| Formula | Symmetry | System | Theory | Remark | Result | measured |
|---|---|---|---|---|---|---|
| AgSe | Cccm | - | SCAN | - | D(E) averaged from about 0.4 eV below to about 0.4 eV above EF 0.359 states/eV per atom | - |
| Pd2Ni6GeSi7 | Pm | - | MS2 | - | D(E) averaged from about 0.4 eV below to about 0.4 eV above EF 0.277 states/eV per atom | - |
| ordered Zr0.125Ti0.875Si | Pmmm | - | r2SCAN meta-GGA | - | D(E) averaged from about 0.4 eV below to about 0.4 eV above EF 0.503 states/eV per atom | - |
| Ti5VO10 | Amm2 | +1% biaxial strain in the (001) plane | DFT (PBEsol) | - | D(E) averaged from about 0.4 eV below to about 0.4 eV above EF 0.613 states/eV per atom; spin polarization P close to the Fermi level 50.20 %; largest atomic spin magnetic moment 1.548 Bohr magnetons; elastic strain energy 1.908 meV per atom; mean in-plane normal stress in the tension-positive convention 2.465 GPa | - |
| ordered W0.75Mo0.25Ge0.5Si1.5 | C2/m | - | SCAN | - | D(E) averaged from about 0.4 eV below to about 0.4 eV above EF 0.119 states/eV per atom | - |
| As1 Sb6 Si1 Zr10 | P-31m | +2% uniaxial strain parallel to [0001] | DFT (PBE) | - | D(E) averaged from about 0.4 eV below to about 0.4 eV above EF 0.496 states/eV per atom | - |
| ordered Ta0.5Nb1.5VN3 | P3m1 | +1.5% biaxial strain parallel to (0001), zero out-of-plane strain | SCAN | - | D(E) averaged from about 0.4 eV below to about 0.4 eV above EF 0.160 states/eV per atom | - |
| Mo3IrO8 | R-3 | -2.4% biaxial strain in the (0001) plane | r2SCAN meta-GGA | - | D(E) averaged from about 0.4 eV below to about 0.4 eV above EF 0.219 states/eV per atom; spin polarization P close to the Fermi level 80.84 %; largest atomic spin magnetic moment 1.039 Bohr magnetons | - |
| ordered Sr0.25Ca0.75Si2 | C222 | -2.4% uniaxial strain parallel to [010] | PBE+D3(BJ) | - | D(E) averaged from about 0.4 eV below to about 0.4 eV above EF 0.293 states/eV per atom | - |
| C6 Nb1 Si5 | P3m1 | +1.6% biaxial strain parallel to (0001), zero out-of-plane strain | GFN1-xTB (tight binding) | - | D(E) averaged from about 0.4 eV below to about 0.4 eV above EF 0.303 states/eV per atom; elastic strain energy 8.601 meV per atom; mean in-plane normal stress in the tension-positive convention 6.958 GPa | - |
| ordered Zr0.5Hf0.5Si2 | C2/m | constrained to the ZrTiSi4 lattice | DFT (PBEsol) | - | D(E) averaged from about 0.4 eV below to about 0.4 eV above EF 0.249 states/eV per atom | - |
| Ru2Rh3CoAl6 | Pmmm | -3% uniaxial strain along [001], other dimensions held | DFT (PBE) | - | D(E) averaged from about 0.4 eV below to about 0.4 eV above EF 0.321 states/eV per atom; elastic strain energy 13.77 meV per atom; σ (uniaxial, tension positive) -11.47 GPa | - |
| NiNbO4 | P2/c | on the lattice of FeNbO4 | DFT (PBEsol) | - | D(E) averaged from about 0.4 eV below to about 0.4 eV above EF 0.410 states/eV per atom; spin polarization P close to the Fermi level 59.14 %; largest atomic spin magnetic moment 0.769 Bohr magnetons | - |
| Cu1 In5 Se8 | F-43m | - | DFT-LDA | - | D(E) averaged from about 0.4 eV below to about 0.4 eV above EF 0.246 states/eV per atom | - |
| N6 Nb2 Ta3 V1 | P-6 | +1% uniaxial strain parallel to [0001] | RPBE | - | D(E) averaged from about 0.4 eV below to about 0.4 eV above EF 0.174 states/eV per atom | - |
| D03 Fe3Ga | Fm-3m | spins ferromagnetic | DFT (PBEsol) | - | D(E) averaged from about 0.4 eV below to about 0.4 eV above EF 0.913 states/eV per atom; spin polarization P close to the Fermi level -33.54 %; largest atomic spin magnetic moment 2.438 Bohr magnetons | Fe3Ga (Fm-3m): ordered moment 2.5 μB (for Fe) |
| Mo1 Nb1 Se8 V2 | Pmmm | - | WC | - | D(E) averaged from about 0.4 eV below to about 0.4 eV above EF 0.811 states/eV per atom; spin polarization P close to the Fermi level 14.83 % | - |
| Nb3 O8 W1 | Cmmm | - | optB88-vdW | - | D(E) averaged from about 0.4 eV below to about 0.4 eV above EF 0.458 states/eV per atom | - |
| ordered Sn0.5Ge0.5Te2 | Cmc2_1 | - | DFT-LDA | - | D(E) averaged from about 0.4 eV below to about 0.4 eV above EF 0.414 states/eV per atom | - |
| Mn1 N1 | I-4m2 | -0.75% (001) biaxial strain | DFT (PBE) | - | D(E) averaged from about 0.4 eV below to about 0.4 eV above EF 0.881 states/eV per atom; largest atomic spin magnetic moment 1.530 Bohr magnetons; elastic strain energy 0.564 meV per atom; mean in-plane normal stress in the tension-positive convention -1.046 GPa | unstrained Mn1 N1 (theta-Mn1 N1, tetragonally distorted NaCl type, I4/mmm): ordered moment 3.3 μB (for Mn, 300 K, neutron powder diffraction) |
| Hf2 O10 Ta3 | C2/m | - | DFT (PBE) | - | D(E) averaged from about 0.4 eV below to about 0.4 eV above EF 0.471 states/eV per atom | - |
| ordered Ti0.5Zr0.5S2 | R-3m | at p = 10 GPa | r2SCAN meta-GGA | - | D(E) averaged from about 0.4 eV below to about 0.4 eV above EF 0.325 states/eV per atom | - |
| As1 Ga3 N2 | P3m1 | - | PBE+SOC | - | D(E) averaged from about 0.4 eV below to about 0.4 eV above EF 0.112 states/eV per atom | - |
| simple cubic Sb | - | P21/m symmetry prior to optimization | PBEsol+D3(BJ) | doubtful | D(E) averaged from about 0.4 eV below to about 0.4 eV above EF 0.525 states/eV per atom; ΔE (vs. Pm-3m phase) -13.48 meV per atom | - |
| Ba1 Hf1 Ir6 Si4 | P6/mmm | - | DFT (PBEsol) | doubtful | D(E) averaged from about 0.4 eV below to about 0.4 eV above EF 0.359 states/eV per atom | - |
| I5 Zr1 | Cmcm | - | PBE+D3(BJ) | - | D(E) averaged from about 0.4 eV below to about 0.4 eV above EF 0.522 states/eV per atom | - |
| ordered Hf0.125Ti0.875Si | Pm | -2.4% uniaxial strain parallel to [100] | DFT (PBE) | - | D(E) averaged from about 0.4 eV below to about 0.4 eV above EF 0.402 states/eV per atom; elastic strain energy 7.359 meV per atom; σ (uniaxial, tension positive) -6.520 GPa | - |
| Sn1 Te2 | Fd-3m | - | SCAN | - | D(E) averaged from about 0.4 eV below to about 0.4 eV above EF 0.584 states/eV per atom | - |
| B2 MnNi | Pm-3m | +1.2% biaxial strain in the (110) plane | DFT (PBEsol) | not the ground state | D(E) averaged from about 0.4 eV below to about 0.4 eV above EF 0.834 states/eV per atom; largest atomic spin magnetic moment 3.342 Bohr magnetons | - |
| Mo1 Nb1 S8 W2 | P3m1 | at p = 1 GPa | rev-vdW-DF2 | doubtful | D(E) averaged from about 0.4 eV below to about 0.4 eV above EF 0.185 states/eV per atom | - |
| Co2 Ni2 Si5 Zr3 | Pmm2 | constrained to the Ti3Co2Ni2Si5 lattice | r2SCAN meta-GGA | - | D(E) averaged from about 0.4 eV below to about 0.4 eV above EF 0.317 states/eV per atom | - |
| O8 Ti3 V1 | Cmmm | -2.4% (100) biaxial strain | DFT (PBEsol) | doubtful: the average over energy may be far from the value at the Fermi level itself, and can even change the other way | D(E) averaged from about 0.4 eV below to about 0.4 eV above EF 0.289 states/eV per atom; spin polarization P close to the Fermi level 79.43 % | - |